Computed values

| crystal | space group | system | measured | functional | calculated energy band gap [eV] |
|---|---|---|---|---|---|
| mercuric sulfate (HgSO4) | F-43m | - | HgSO4 (Pmn21): band gap 4.13 eV (298 K, UV-Vis-NIR transmittance) | HSE06@PBE | 3.56 |
| GaInO3 | R32 | (10-10) in-plane biaxial strain of -0.75% | unstrained GaInO3 (β-Ga2O3 type, C2/m): band gap 3.3 eV (approximate) | HSE06@PBE | 2.94 |
| SnSiSe4 | C2 | -4.5% biaxial strain in the (010) plane, other dimensions held | - | GLLB-SC | 1.79 |
| h-boron nitride | P6_3/mmc | (0001) in-plane biaxial strain of -0.5% | unstrained BN (hexagonal, P63/mmc): band gap 5.96 eV (indirect) | rev-vdW-DF2 | 3.52 |
| CNTaTi | P4/mmm | - | - | r2SCAN+rVV10 | 0.00 |
| CuZr | Pm-3m | (111)-plane biaxial strain: +2%, cell clamped out of plane | - | DFT (PBEsol) | 0.00 |
| CdLu2S4 | Fd-3m | (001)-plane biaxial strain: +1.6%, cell clamped out of plane | unstrained CdLu2S4 (Fd-3m): band gap 2.5 eV (powder, 300 K, optical) | vdW-DF-C09 | 0.92 |
| MnGa2SiO6 | P-6m2 | at 9 GPa | - | DFT (PBEsol) | 0.00 |
| Bi6Nb5Ta | Cm | lattice parameters set to TaNb5Sb6 values | - | DFT-LDA | 0.00 |
| La2LuAlO6 | C2/m | +1.6% uniaxial strain along [001] | - | r2SCAN meta-GGA | 4.16 |
| BaMg4Si3 | P4/mmm | - | - | LAK | 0.00 |
| Na6OS5 | P31m | (0001) in-plane biaxial strain of -0.5% | - | HSE06@PBE | 2.09 |
| ZrGeO4 | P-421m | - | - | HSE06 hybrid DFT | 4.04 |
| orthorhombic platinum monogermanide | - | - | band gap 0 eV (a metal, no gap) | TPSS | 0.00 |
| Ge2NbO6Zr | Pmm2 | - | - | DFT (PBE) | 0.00 |
| c-silicon | - | - | band gap 1.11 eV (cubic) | revTPSS | 0.55 |
| MoSi6W2 | C222 | (001) in-plane biaxial strain of -1% | - | PBE0 | 1.08 |
| GeSiTi | C2/m | - | - | DFT (PBEsol) | 0.00 |
| BaH6Hf | R-3m | - | - | PBE+SOC | 0.00 |
| CGeSi2 | P-4m2 | [110] axis strained by +1.6%, remaining dimensions unchanged | - | GFN1-xTB (tight binding) | 0.00 |
| MoSSe | P6_3mc | (0001) in-plane biaxial strain of +2.25% | MoSSe (Janus 1H monolayer, P3m1): optical gap 1.75 eV (monolayer, 77 K, photoluminescence) | HSE06@PBE | 1.08 |
| HfZrGe2O8 | C2/m | on the lattice of HfZrTi2O8 | - | HSEsol | 2.77 |
| ordered GaP0.4As0.6 | Imm2 | under uniaxial strain of -2% in the [010] direction | unstrained GaP0.4As0.6 (alloy, F-43m): band gap 1.91 eV (300 K) | HSE06@PBE | 1.77 |
| ilmenite-type magnesium titanate | - | - | band gap 3.7 eV (298 K) | GW (G0W0 from PBEsol) | 5.90 |